First-principles data

corundum-type indium(III) oxide
functional: r2SCAN
B_0: 176 GPa
experimental value: bulk modulus 176 GPa (powder, room-temperature X-ray diffraction in a diamond anvil cell)

IrTa(PO4)3 (No. 1)
functional: r2SCAN
B_0: 64 GPa